{"formula": "Li2FeP2Te6", "sg": "P312", "xc": "PET-OMat-S (machine-learned potential)", "V/N [Å³/atom]": 26.7}
{"formula": "alpha-Ti", "sg": "P63/mmc", "case": "+0.75% uniaxial strain along [0001]", "xc": "DFT-PBE", "V/N [Å³/atom]": 17.4, "experiment": "unstrained Ti (P63/mmc): volume 17.64 Å³/atom (diffraction)"}
{"formula": "L12 SnPd3", "sg": "Pm-3m", "xc": "DFT-PBEsol", "V/N [Å³/atom]": 15.7, "experiment": "volume 15.61 Å³/atom (diffraction)"}
{"formula": "trigonal ordered Ga0.5Al2.5N2As", "sg": "P3m1", "case": "+3% biaxial strain in the (0001) plane", "xc": "DFT-PBE", "V/N [Å³/atom]": 14.9}
{"formula": "hexagonal Al1 B5 P6", "sg": "P-6m2", "xc": "PET-OMAD-S+D3(BJ) (machine-learned potential)", "V/N [Å³/atom]": 16.4}
{"formula": "Ta", "sg": "Fm-3m", "xc": "DFT-PBE", "V/N [Å³/atom]": 18.8, "experiment": "Ta (P-421m): volume 18.41 Å³/atom (diffraction)"}
{"formula": "tetragonal ordered Si0.5Ge0.5", "sg": "I-4m2", "case": "-1.6% biaxial strain in the (001) plane", "xc": "DFT-PBEsol", "V/N [Å³/atom]": 20.9}
{"formula": "hexagonal Na3Sb", "case": "+0.75% biaxial strain in the (0001) plane", "xc": "WC", "V/N [Å³/atom]": 29.7, "experiment": "unstrained Na3Sb (P63/mmc): volume 29.48 Å³/atom (diffraction)"}
{"formula": "tetragonal Co8 Mo1 Nb3", "sg": "P-4m2", "xc": "DFT-r2SCAN", "remark": "doubtful", "V/N [Å³/atom]": 12.8}
{"formula": "tetragonal Co3 Fe2 Ga1", "sg": "P4/mmm", "case": "-1.5% biaxial strain in the (100) plane", "xc": "DFT-PBEsol", "V/N [Å³/atom]": 11.0}
{"formula": "monoclinic Cu1 O8 Sb1 Se2", "sg": "Pm", "xc": "DFT-PBEsol", "V/N [Å³/atom]": 14.4}
{"formula": "rhombohedral ordered CoGe0.25Si0.75", "sg": "R3", "xc": "PET-OMAD-S (machine-learned potential)", "V/N [Å³/atom]": 10.9}
{"formula": "TiO2(B)", "case": "+1.5% biaxial strain in the (001) plane", "xc": "rigid-ion Morse (force field)", "remark": "doubtful: it relaxed to a cell whose proportions differ from the given one's by over 8%", "V/N [Å³/atom]": 12.4, "experiment": "unstrained TiO2 (P42/mnm): volume 10.39 Å³/atom (300 K, diffraction)"}
{"formula": "rhombohedral Co1 Ge2 Hf1 Si2", "sg": "R3m", "case": "-1% biaxial strain in the (11-20) plane", "xc": "DFT-PBE", "V/N [Å³/atom]": 16.2}
{"formula": "trigonal ordered ZrS0.25Se0.25Te1.5", "sg": "P3m1", "xc": "rev-vdW-DF2", "V/N [Å³/atom]": 28.6}
{"formula": "orthorhombic Si5 Sn1", "sg": "Imm2", "case": "-2% biaxial strain in the (001) plane", "xc": "GFN1-xTB (tight binding)", "V/N [Å³/atom]": 22.8}